DFT results

orthorhombic RhCaH₇ (Imm2) / r2SCAN / V/N: 9.9 Å³/atom
tetragonal CdK₂I₂F₂ (I4/mmm) / HSE06 / calculated smallest valence-to-conduction band separation at the same k-point: 3.74 eV
1T-TaSe₂ / r2SCAN / √⟨v_F²⟩: 5.94 10⁵ m/s / average plasma frequency parallel to the layers calculated with r2SCAN: 5.24 eV
triclinic Ga₃Po₂Br₅ (P1) / r2SCAN+rVV10 / density: 5.12 g/cc / decomposition energy ΔEd (compound minus competing phases): 60 meV per atom / atomization energy per atom: 2.79 eV/atom
trigonal Pt₂LaCaSb₂ (P-3m1) / r2SCAN / formation energy per atom: -1.19 eV/atom
tetragonal CuCsBr₄ (I4/mcm) / r2SCAN+rVV10 / net spin moment: 0.00 Bohr magnetons per atom
tetragonal Ru₄LaB₄ (P4₂/n) / r2SCAN / net spin moment: 0.00 Bohr magnetons per atom
trigonal MgCaSbBr (P-3m1) / HSE06+D3 / calculated smallest valence-to-conduction band separation at the same k-point: 2.98 eV / density: 3.84 g/cc
CrB-type YSi (Cmcm) / r2SCAN / e-ph-limited resistivity at 300 K, minimised over current direction: 11.60 μΩ·cm / ratio of the largest to the smallest principal resistivity: 6.25 / phonon contribution to the resistivity at 77 K (Ziman formula, r2SCAN meta-GGA): 2.67 μΩ·cm / phonon-limited temperature coefficient of resistivity α (r2SCAN, 300 K): 0.39 % per K / Drude mean free time of electrons at 300 K from the r2SCAN functional: 14.4 fs / plasma energy ħω_p (r2SCAN): 3.79 eV
Y3Ir2 (R-3) / r2SCAN / √⟨v_F²⟩: 2.67 10⁵ m/s
monoclinic ZnSeO₃ (P2₁/c) / a learned potential, harmonic, on a structure that the potential relaxed and DFT didn't / lowest Γ-point optical phonon frequency from a machine-learned potential (negative if imaginary): 48 cm⁻¹ / ML-potential frequency of the top Gamma-point phonon excluding the LO shift: 870 cm⁻¹ / lowest phonon frequency at cell-doubling wavevectors from a machine-learning potential (negative if imaginary): 34 cm⁻¹ / MLIP minimum phonon frequency ω_min (negative if imaginary, otherwise 0): 0 cm⁻¹ / highest phonon frequency from a machine-learned interatomic potential: 901 cm⁻¹ / average phonon frequency from a machine-learning interatomic potential: 364 cm⁻¹
orthorhombic SnS (Pnma) / HSE06+D3 / calculated band gap: 0.93 eV [observed: band gap 1.1 eV (orthorhombic, approximate)]
tetragonal RaLiBr₃ (I4/mcm) / r2SCAN, of the electrons alone, at long wavelengths / n_max − n_min: 0.034 / refractive index: 1.870
RhCuBe2 (Fm-3m) / r2SCAN / phonon-limited resistivity at 300 K along the most conductive direction (r2SCAN): 7.52 μΩ·cm / ρ_max/ρ_min over crystal directions in r2SCAN: 1 / phonon contribution to the resistivity at 77 K (Ziman formula, r2SCAN meta-GGA): 0.89 μΩ·cm / phonon-limited temperature coefficient of resistivity α (300 K): 0.41 % per K / Drude mean free time of electrons at 300 K from the r2SCAN functional: 11.8 fs / plasma energy ħω_p (r2SCAN): 7.42 eV
monoclinic PbGeBr₂Cl₂ (Pm) / optB86b-vdW / density: 4.80 g/cc
Si2O3F2 (Fdd2) / r2SCAN+rVV10 / formation energy per atom: -3.17 eV/atom
CuGeI3 (P6322) / HSE06 / calculated smallest valence-to-conduction band separation at the same k-point: 2.06 eV
orthorhombic MgLiSCl (Pmn2₁) / r2SCAN / piezoelectric d coefficient for hydrostatic loading: 1.5 pC/N / minimum principal piezoelectric strain coefficient for a field along the polar axis: -7.2 pC/N / maximum shear piezoelectric coefficient: 19.6 pC/N / maximum thickness-shear mode (TSM) coupling k²: 11.0 %
monoclinic BeGeO₃ (Cc) / r2SCAN / density: 3.78 g/cc / decomposition energy ΔEd (compound minus competing phases): 98 meV per atom / atomization energy per atom: 5.43 eV/atom
orthorhombic Na₂Si₂O₅ (Ccc2) / r2SCAN / electronic dielectric constant: 2.24
YNiBeSi (Cmcm), wavelength: 633, thickness: 10 / PBEsol, from the optical spectrum / intraband plasma frequency: 3.68 eV
hexagonal Sn₃Ba (P6₃/mmc), compare: mixture / LDA / LDA equilibrium volume: 29.43 Å³/atom / LDA-calculated formation enthalpy ΔHf at 0 K: -0.542 eV/atom [observed: volume 30.93 Å³/atom (120 K, diffraction), formation enthalpy -189 kJ/mol (from Ba and grey Sn)]
vacancy-ordered double perovskite Tl2ZrCl6 (Fm-3m) / vdW-DF-cx / density: 4.84 g/cc / decomposition energy ΔEd (compound minus competing phases): -76 meV per atom [observed: density 4.65 g/cm³]
RbSc4Se5 (P-6m2) / r2SCAN+rVV10, from the optical spectrum / intraband plasma frequency: 2.41 eV